DFT results

When the Hg3GeO2F6(10-11) surface (P-3m1, no. 164) (atoms: as cut) is calculated with HSE06, as a correction to r2SCAN+rVV10, the HSE06 ionization potential is 7.79 eV and the electron affinity (EA) from the HSE06 hybrid functional is 4.28 eV.

We ran HSE06, as a correction to r2SCAN+rVV10 on the Pb4(CO3)Br6·H2O(012) surface (P21/m, no. 11) and found that its HSE06 ionization potential is 6.66 eV and its electron affinity (EA) from the HSE06 hybrid functional is 2.77 eV.

We ran HSE06, as a correction to r2SCAN+rVV10 on the (100) surface of Mg4TeSe2S (P-4m2) and found that its HSE06 ionization potential is 6.08 eV and its electron affinity (EA) from the HSE06 hybrid functional is 3.27 eV.

When the CdCu2SiSe2S2(100) surface (C2, no. 5) is calculated with HSE06, as a correction to r2SCAN+rVV10, the HSE06 ionization potential is 5.44 eV and the electron affinity (EA) from the HSE06 hybrid functional is 3.53 eV.

We ran HSE06, as a correction to r2SCAN+rVV10 on the SnZnAg2Se3S(11-2) surface (Cm, no. 8) (remark: a learned potential puts a cut that couldn't be used 0.09 J/m² lower) and found that its HSE06 ionization potential is 5.71 eV and its E_vac − E_CBM (HSE06, most stable face) is 4.84 eV.

We ran HSE06, as a correction to r2SCAN+rVV10 on the (010) surface of BiMgCrO5 (P21/c) and found that its HSE06 ionization potential is 6.16 eV and its E_vac − E_CBM (HSE06, most stable face) is 4.24 eV.

We ran HSE06, as a correction to r2SCAN+rVV10 on the CdCu2SiSe4(010) surface (Pmn21, no. 31) and found that its HSE06 ionization potential is 5.55 eV and its E_vac − E_CBM (HSE06, most stable face) is 3.94 eV.

We ran HSE06, as a correction to r2SCAN+rVV10 on the (011) surface of InVO4 (Cmcm) and found that its HSE06 ionization potential is 9.10 eV and its electron affinity (EA) from the HSE06 hybrid functional is 4.40 eV.

When the CsBrF(110) surface (I4/mmm, no. 139) is calculated with HSE06, as a correction to r2SCAN+rVV10, the HSE06 ionization potential is 6.54 eV and the E_vac − E_CBM (HSE06, most stable face) is 2.50 eV.

When the HgCu2SiTe2Se2(100) surface (C2, no. 5) is calculated with HSE06, as a correction to r2SCAN+rVV10, the HSE06 ionization potential is 4.93 eV and the E_vac − E_CBM (HSE06, most stable face) is 3.95 eV.

As measured, the (100) surface of SnSe (Pnma) has an ionisation energy of 4.92 eV (orthorhombic (GeS-type, Pnma), (100) face, XPS secondary cut-off) and an electron affinity of 4.03 eV (orthorhombic (GeS-type, Pnma), (100) face, photoemission plus optical absorption). We ran HSE06, as a correction to r2SCAN+rVV10 on the orthorhombic SnSe(100) surface (Pnma, no. 62) (against: water) and found that its HSE06 ionization potential is 4.69 eV and its electron affinity (EA) from the HSE06 hybrid functional is 3.65 eV.

We ran HSE06, as a correction to r2SCAN+rVV10 on the beta-VLi3O4(010) surface and found that its HSE06 ionization potential is 7.51 eV and its E_vac − E_CBM (HSE06, most stable face) is 1.76 eV.